DFT results

* K2NiF6 in Fm-3m: r2SCAN maximum zone-center phonon frequency without the nonanalytic correction 655 cm⁻¹, strongest IR peak wavenumber 655 cm⁻¹, strength of the most intense infrared absorption line normalised to the summed strength of all lines 70 %, maximum IR mode intensity 729 km/mol per formula unit, summed intensity of all IR-active modes per unit volume 8.07 km/mol per Å³; vs observed: highest zone-centre phonon 658 cm⁻¹ (nu3 Ni-F stretch)
* KSeS in I-42d: r2SCAN+rVV10 calculated density 2.84 g/cc, energy above the lowest-energy combination of other phases 16 meV atom⁻¹, cohesive energy 3.03 eV/atom
* AgCu2VTe4 in P-42m: r2SCAN ε_inf 9.88
* RbB3O5 in C2: r2SCAN ε_inf 2.49, lowest optic-mode frequency ω_opt,min 107 cm⁻¹, ω_max(Γ) with LO–TO splitting 1495 cm⁻¹, width of the negative-permittivity region between 770 and 1250 cm⁻¹ 0 cm⁻¹
* Al2Hf5N3 in R-3m: r2SCAN average volume per atom 15 Å^3/atom
* BaTaS3 in P6_3/mmc: r2SCAN+rVV10 average volume per atom 23 Å^3/atom; vs observed: volume 23.31 Å³/atom (diffraction)
* Ba2Se3S in Fmm2: r2SCAN+rVV10 shear modulus 19.1 GPa, Young's modulus 49.8 GPa
* HfSb in P6_3/mmc: r2SCAN+rVV10 formation energy from the elements -0.6 eV/atom
* LiScMg2Si2 in P-4m2: r2SCAN+rVV10 calculated density 2.08 g/cc, energy above the lowest-energy combination of other phases 117 meV atom⁻¹, cohesive energy 3.51 eV/atom
* RaSrAs2 in P-62m, start: r²SCAN: G0W0@r2SCAN smallest vertical quasi-particle gap at the G₀W₀ level with an r²SCAN reference 1.35 eV, offset of the smallest direct gap above the band gap in G0W0 starting from r2SCAN 0.18 eV
* rock-salt AgF in Fm-3m: HSE06 bandgap calculated with the HSE06 hybrid functional 1.36 eV; vs observed: band gap 2.8 eV (rocksalt, indirect)
* LuOI in P4/nmm: a fit to the RPA's screening (on r2SCAN's bands) reciprocal screening length 1.32 Å⁻¹
* InTeI in Pmmn: HSE06 calculated energy gap 0.7 eV
* Y2MgHfSb2 in P-4m2: r2SCAN formation energy from the elements -0.8 eV/atom
* CsLaHg2Cd2 in P-6m2: r2SCAN formation energy from the elements -0.3 eV/atom
* Pd2Cu2Cd3Sn in R-3m: r2SCAN+rVV10 α_sol (flat surface) 27 %, LSPR quality factor −ε′/ε″ (λ = 800 nm) 3.36
* BaPd2Al5 in Immm: PBEsol calculated density 5.19 g/cc, density of states at the Fermi level 0.32 per eV per atom
* Pt2H in Cm: r2SCAN+rVV10 calculated density 18.16 g/cc, energy above the lowest-energy combination of other phases 59 meV atom⁻¹, cohesive energy 4.80 eV/atom, density of states at the Fermi level 0.63 per eV per atom
* Ba2PdSn in Amm2: r2SCAN average volume per atom 36 Å^3/atom
* RbNaAsH in P3m1: G0W0@r2SCAN smallest vertical quasi-particle gap at the G₀W₀ level with an r²SCAN reference 2.49 eV, offset of the smallest direct gap above the band gap in G0W0 starting from r2SCAN 0.27 eV
* Sr(IO3)2 in P-3: r2SCAN+rVV10 total magnetic moment per atom 0.0 μ_B/atom
* RbIrGe in P4/nmm: vdW-DF3-opt2 calculated density 7.62 g/cc, energy above the lowest-energy combination of other phases -76 meV atom⁻¹, density of states at the Fermi level 0.17 per eV per atom
* Ti2Ni3Pd3 in P6_3/mmc: r2SCAN total magnetic moment per atom 0.0 μ_B/atom
* Ba5Ga in P-62m: r2SCAN formation energy from the elements 0.0 eV/atom
* NaTi2N3 in Cmcm: r2SCAN m_e* 0.20 m_0
* Ni6Ga2C in Fm-3m: r2SCAN calculated density 8.74 g/cc, energy above the lowest-energy combination of other phases 19 meV atom⁻¹, cohesive energy 4.81 eV/atom, density of states at the Fermi level 0.75 per eV per atom
* Ba2ZrTiO6 in P4mm: HSE06 calculated E_g^dir 4.02 eV, calculated density 6.12 g/cc
* Li2Rh in P6/mmm: PBEsol formation energy from the elements -0.1 eV/atom
* SrLuTcH6 in P3m1: r2SCAN average volume per atom 11 Å^3/atom
* NdLuO2Br2 in P4mm: r2SCAN+rVV10 calculated density 6.97 g/cc, energy above the lowest-energy combination of other phases 32 meV atom⁻¹
* Cd3Sb2S4Br4 in C2/m: r2SCAN+D4, averaged at 300 K average hole effective mass 3.52 m_0
* Na7Sn2I11 in C2/m: r2SCAN total magnetic moment per atom 0.0 μ_B/atom